Formula; Symmetry; System; Method; Remark; Calculated band gap [eV]; experimental value
InBNP; R3m; (11-20)-oriented surface, thickness t = 6.8 Å; DFT (PBEsol); -; 0.57; -
skippenite (Bi2Se2Te); -; atomically thin sheet, 1 ML; HSE06@PBE; -; 1.70; bulk Bi2Se2Te (alloy, R-3m): band gap 0.25 eV (ARPES at 10-80 K)
Ge4SOSeTe; Pm; -; HSE06@PBE; -; 0.85; -
HfTiSi; Cmcm; -; DFT (PBEsol); -; 0.00; -
Al4P2AsSb; R3m; -; HSE06 hybrid DFT; -; 0.98; -
Ti6AlTlN2; Fm-3m; -; DFT (PBE); -; 0.00; -
4H-SnS2; P63mc; atomically thin sheet, thickness of 3 layers; PBEsol+D3(BJ); -; 0.94; bulk SnS2 (4-layer polytype, P63mc): band gap 2.22 eV (optical absorption)
6H-ZnS; P63mc; (10-10)-oriented surface, thickness t = 10.9 Å; LAK; -; 1.66; bulk ZnS (6H, P63mc): band gap 3.84 eV
Sn2SeO3; R-3m; -; DFT (PBEsol); -; 1.61; -
Pb3CdTe4; C2/m; (1 0 0)-oriented surface, thickness t = 7.3 Å; DFT (PBE); -; 0.25; -
orthorhombic ZnGeN2; Pna21; (100) surface, 5.5 Å film; DFT (PBEsol); -; 1.61; bulk ZnGeN2 (Pna21): band gap 3.2 eV
AuInSn2; -; (110)-cut slab, thickness: approx. 7 Å, indexing: ordered cell, substitution: Pd for outermost In; DFT (PBEsol); -; 0.00; -
PbMgSe2; R-3m; (11-20)-oriented surface, thickness t = 8.1 Å; SCAN; -; 2.03; -
AlInPO5; P1; -; HSE06@PBE; -; 4.11; -
CuCrSe2; R3m; -; r2SCAN meta-GGA; doubtful: so small a gap may close between the k-points; 0.02; -
tetragonal PbTiO3; -; -; HSE06 hybrid DFT; -; 2.93; -
LiCd; Fd-3m; (1 1 0)-oriented surface, thickness t = 9.2 Å; DFT-LDA; -; 0.00; -
BaSrMnSnO6; P3m1; -; DFT (PBE); -; 1.62; -
GaAl2; C2/m; (1 0 0)-oriented surface, thickness t = 21.0 Å; r²SCAN+D3(BJ); -; 0.00; -
Tl2As2TiS6; P-3; -; DFT (PBE); -; 0.86; -
Mo2SSe3; P21/m; -; HSE06@PBE; -; 1.14; -
TaAg3; Pm-3m; -; DFT (PBEsol); -; 0.00; -
ScTaO4; Pc; -; GW (G₀W₀@PBE); -; 4.43; -
ZrPtS2Se2; Pm; -; r²SCAN+rVV10; -; 0.60; -
Li3N; P6/mmm; (11-20) surface, 12.6 Å film; DFT (PBEsol); -; 0.74; bulk Li3N (P6/mmm): band gap 2.2 eV (300 K)
B4P3N; -; atomically thin sheet; HSE06 hybrid DFT; -; 2.19; -
TaNbBi2; Imm2; (0 1 0)-oriented surface, thickness t = 5.8 Å; HSE06 hybrid DFT; doubtful: the step to a band edge, which was taken from another method's bands, may not hold here; 0.00; -
YFe2B2; I4/mmm; (1 0 0)-oriented surface, thickness t = 5.4 Å; vdW-DF-cx; -; 0.00; -
In4AlP3Sb2; Cm; -; DFT (PBE); -; 0.00; -
orthorhombic GeSe; -; -; HSE06@PBE; -; 1.09; band gap 1.08 eV (indirect)
BN; F-43m; -; GFN1-xTB (tight binding); -; 9.76; band gap 6.0 eV (cubic, uncertainty 0.5 eV, X-ray emission spectra)
MoN; P63/mmc; (10-10) surface, 12.3 Å film; BLYP; -; 0.00; bulk MoN (hexagonal, ordered, P63mc): band gap 0 eV (a metal, no gap)